Computed values

Within r2SCAN, a (100) slab of Cu2 Lu1 O4 (space group I4_1/a) is found to have a surface energy per unit area of 1.76 J/m².

The (201) surface of Zr2TiN2 (space group C2/m) was studied in r2SCAN, where its surface energy per unit area equals 1.96 J/m².

Ba1 Pb6 Sn2 (space group P4/mmm) was studied in r2SCAN, where its net spin moment equals 0.00 μ_B/atom.

Mg4 Pd1 Sr1 (space group Pmma) was studied in r2SCAN, for the best-conducting or the mean polarisation, where its lowest plasmon excitation energy (polarization-averaged or polarized along the best-conducting direction) equals 9.49 eV.

Within HSE06, Cl5 Dy1 K2 (space group Pnma) (remark: 4f levels left out) is found to have a calculated lowest direct bandgap of 6.47 eV and a calculated band gap with SOC of 6.39 eV.

Within r2SCAN, from the Fermi surface, Ir3 Ti4 (space group I4/mmm) is found to have a mean intraband plasma frequency of 3.26 eV.

Within r2SCAN+rVV10, In4 Sb2 Se1 Sn1 (space group I-42m) is found to have a D_calc of 5.56 g/cm³, an energy relative to the most stable decomposition products of 31 meV per atom and a crystal binding energy relative to isolated atoms of 3.03 eV per atom.

Within HSE06, O7 Sc2 Ti2 (space group C2/m) is found to have a calculated band gap of 5.45 eV.

Zn4Ta2O9 (space group P-3c1) was studied in HSE06, where its calculated band gap equals 4.77 eV.

A (20-1) slab of La1 Nb2 O6 (space group C2/m) was studied in r2SCAN, where its work function Φ equals 3.51 eV.

Within Ziman's formula (on r2SCAN's electron-phonon coupling, with PBEsol's spin-orbit correction), Hf4 N3 (space group R-3m) (spin-orbit: if heavy) is found to have a relative increase in electron-phonon resistivity with temperature at 300 K in r²SCAN (spin-orbit correction included, if any) of 0.420 % per K.

Within r2SCAN, Gd5 O12 Y3 (space group C2) is found to have an E_f of -3.78 eV per atom.

Within r2SCAN, Al1 Au1 O2 (space group R-3m) is found to have a G of 77 GPa and a tensile modulus of 205 GPa.

Within r2SCAN, Pd5 Se4 (space group P2_1/c) is found to have a mean imaginary relative permittivity ε″ due to interband transitions in the 800–2500 nm range of 43.2, a mean absorption cross section per unit volume of a small sphere in water at wavelengths from 700 to 1350 nm of 5.2 μm² per μm³ and a mean absorption cross section per unit volume of a small sphere in water at wavelengths from 400 to 700 nm of 24.5 μm² per μm³.

H1 O5 P1 V1 (space group P-1) was studied in r2SCAN+U, where its D_calc equals 3.20 g/cm³ and its energy relative to the most stable decomposition products equals 11 meV per atom.

TaVGeC (space group P-3m1) was studied in Ziman's formula (on r2SCAN's electron-phonon coupling, with PBEsol's spin-orbit correction), where its relative increase in electron-phonon resistivity with temperature at 300 K in r²SCAN (spin-orbit correction included, if any) equals 0.421 % per K.

kesterite AgCuZnSnSe4 was studied in HSE06, where its calculated band gap equals 0.77 eV. Experimentally, AgCuZnSnSe4 (alloy, I-4) has a band gap of 1.12 eV (film).

Within HSE06, scheelite-type lanthanum orthoarsenate is found to have a κph at 300 K along the most thermally conductive direction, from the BTE at the HSE06 level of 6.48 W m-1 K-1.

Within Meep, on r2SCAN, Y2CdPb3 (space group Cmmm) is found to have a wire-grid PER at 248 nm of 23.5 dB and a wire-grid polarizer transmittance at 248 nm of 48 %.

Ga1 La2 N3 (space group C2/c) (temperature: 300) was studied in r2SCAN, where its κL,c(300 K) from DFT (r2SCAN) + phonon BTE equals 2.81 W m-1 K-1.

Co2 Ge7 Tb3 (space group Cmmm) was studied in r2SCAN, where its Δω = ω(compressed) − ω0 of the highest Raman-active mode at 1% linear compression equals 14.0 cm⁻¹.

Within r2SCAN+rVV10, RhPd3Sb8 (space group P2/m) is found to have a G of 40 GPa and a tensile modulus of 107 GPa.

The (023) surface of Ti4SiN2 (space group Cmcm) was studied in PBEsol, where its work function Φ equals 3.60 eV.

Within r2SCAN, TaSi2 (tantalum disilicide) (space group I4/mmm) is found to have a net spin moment of 0.00 μ_B/atom.